compound	space group	system	functional	remark	result	measured
Ni1 Y3(0 0 1) surface	Pnma	slab thickness = 9.4 Å	DFT-PBEsol	-	surface energy 1.3 J/m²	-
YSc2InN4	C2/m	-	WC	-	mean electron mass 0.43 electron masses	-
hR24-WB₃	-	point defect P_{B}, substitution level 1/24	DFT-HSE06	doubtful: it includes the strain energy of another functional's geometry	substitution energy 2.8 eV	-
Na3BaSr2AsSb2	Amm2	-	DFT-r2SCAN	-	volume 32 Å³ per atom	-
Al2 Cu4 Zr3	C2/m	-	DFT-r2SCAN	-	shortest distance between two atoms 2.438 Å	-
GeSb4Se4	P-3m1	Pb substituting for Ge, 1 in 4	r2SCAN+rVV10	-	lattice constant a 4.110 Å; mean distance from the doped site to its 6 nearest neighbours 2.985 Å; change in volume per atom 1.411 %	-
orthorhombic SiSe2	Ibam	Cu substituting for Si, 1 in 12	r2SCAN+D3(BJ)	-	substitution energy 3.1 eV	-
Au1 Bi1 Cs2	Cmcm	point defect Te_{Bi}, substitution level 1/8	B1WC	doubtful	net spin moment of the cell 1 μB	-
Ba4N2BrI	C2/m	-	DFT-r2SCAN	doubtful	mean electron mass 0.57 electron masses	-
Co2 Hf2 In1	P4/mbm	-	DFT-PBEsol	-	lowest optical phonon at the zone centre (negative if imaginary) 79.41 cm⁻¹	-
La2 P1 Pd2 Pt6	Cm	neutral point defect Laᵢ, 33 atoms per supercell	DFT-HSE06	-	density of states within about 0.4 eV of the Fermi level 0.336 states/eV per atom	-
half-Heusler TiPtGe	F-43m	Se substituting for Ti, 1 in 8	AM05	-	calculated widest gap near the Fermi level 0.735 eV; calculated gap between filled and empty levels 0.735 eV	-
Au4 In1 Mg1 Sc2	R-3m	-	PET-OMAD-S (machine-learned potential)	-	lowest optical phonon at the zone centre (negative if imaginary) 53.57 cm⁻¹	-
TaTi5WCo5	Imm2	-	DFT-PBEsol	-	density 9.316 g/cm³; mean distance to the nearest neighbour 2.534 Å; lattice constant a 4.234 Å; lattice constant b 12.60 Å; lattice constant c 6.006 Å; mean distance from Ti to its 14 nearest neighbours 2.756 Å	-
C4 Ge1 N8 Si1	P-43m	-	MS0	-	volume 22 Å³ per atom	-
Ta3NbC5	Cm	-	mBEEF	doubtful: it includes the strain energy of another functional's geometry	energy of mixing from Ta4C5 and Nb4C5 in the I4/m structure -0.157 meV/atom	-
Mo	-	-	DFT (LDA)	-	Poisson's ratio (Hill average) 0.309; longitudinal speed of sound in a polycrystal 6.576 km/s; transverse speed of sound in a polycrystal 3.457 km/s; elastic Debye temperature 466.8 K	Poisson's ratio 0.32, longitudinal speed of sound 6250 m/s (298 K), transverse speed of sound 3350 m/s (bcc), Debye temperature 450 K (compiled low-temperature limit)
Sc6RuP2	P-62m	(10-10) surface, 18.5 Å film	DFT-PBEsol	-	surface energy 1.1 J/m²	-
Y3Ni8Ag	Cm	neutral Ni vacancy (site 3 of 4), 36-atom cell	DFT-PBEsol	doubtful: it relaxed to a cell whose proportions differ from the given one's by over 8%	density of states within about 0.4 eV of the Fermi level 0.838 states/eV per atom	-
Ni3 Ru1 Y4	P4/mmm	neutral point defect v_{Y} (next to 4 Ni and 4 Ru), supercell size: 32 atoms, reference: pure elements	DFT-r2SCAN	-	defect formation energy 4.0 eV	-
Li2ZnSi	F-43m	(110) surface, 6.3 Å film	DFT (LDA)	doubtful: it includes the strain energy of another functional's geometry	surface energy 1.0 J/m²	-
Ga1 O1 Ti3(1 1 0) surface	Cmcm	slab thickness = 11.8 Å	DFT (LDA)	-	density of states within about 0.2 eV of the Fermi level 0.914 states/eV per atom	-
LiNbO3-type MgTiO₃	R3c	-	DFT-r2SCAN	-	median energy of the optical transitions 6.985 eV	-
Nb1 V5	P-3m1	-	AM05	-	calculated band gap 0.0 eV	-
Cr1 Rh3	Pm-3m	point defect Fe_{Cr}, substitution level 1/8	DFT-PBEsol	-	density of states within about 0.4 eV of the Fermi level 0.987 states/eV per atom; spin polarisation near the Fermi level 29.37 %; net spin moment of the cell 11.21 μB; largest spin moment on one atom 2.923 μB	-
Fe2CoPt7Ni4	P4mm	Cu substituting for Ni (site 3 of 4), 25% Cu	DFT (LDA)	-	density of states within about 0.4 eV of the Fermi level 1.304 states/eV per atom; spin polarisation near the Fermi level -22.21 %; net spin moment of the cell 10.58 μB; largest spin moment on one atom 2.696 μB	-
Cu2 O5 Y2(1 0 0) surface	C2/m	slab thickness = 22.9 Å	DFT-HSE06	-	calculated band gap 0.0 eV	-
Nb2 Rh1(1 0 0) surface	I4/mcm	slab thickness = 12.4 Å	SCAN+rVV10	-	calculated band gap 0.0 eV	-
Cr3 Mn4	I4/mmm	-	DFT-r2SCAN	-	lattice constant a 2.786 Å; lattice constant c 19.60 Å; density 8.201 g/cm³; mean distance to the nearest neighbour 2.375 Å; shortest distance between two atoms 2.370 Å	-
LaRuAsO	P4/nmm	-	PBEsol+DMFT	-	largest lasting moment of a d shell in the paramagnet 0.091 μB; largest instantaneous moment of a d shell 1.478 μB	-
Ag2 Au1 C6 Na3	C2/m	-	HSEsol	-	volume 18 Å³ per atom	-
Cu3 Pt5	R-3m	point defect Pd_{Pt} (site 2 of 3), dopant: Pd, 20%	BEEF-vdW	-	density of states within about 0.4 eV of the Fermi level 0.767 states/eV per atom	-